compound, symmetry, system, functional, remark, result, observed
S4Se2W3, -, 2D slab, revPBE, doubtful, VBM depth below vacuum 5.12 eV, -
CrO6Sc2Y, "Cmc21, orthorhombic", -, PBE+U, -, ΔEf -3.48 eV/atom, -
AlGaIn4N6, "P3m1, trigonal", -, PET-OMat-S (machine-learned potential), -, incompressibility 134 GPa, -
α-quartz SiO2, P3121, -, r2SCAN, -, elastic stiffness coefficient c33 106.2 GPa; elastic stiffness coefficient c44 58.35 GPa; νH 0.084; isotropic aggregate VP 6.033 km/s; polycrystalline shear wave velocity 4.066 km/s; θD from elastic constants 567.5 K, "C33 107.2 GPa (quartz, single crystal, 293 K), C44 57.8 GPa (α (trigonal), single crystal, 298 K), Poisson's ratio 0.08 (quartz), longitudinal speed of sound 5900 m/s (quartz), transverse speed of sound 4.09 km/s (295 K, Voigt-Reuss-Hill average of measured elastic constants), Debye temperature 586 K (quartz, single crystal)"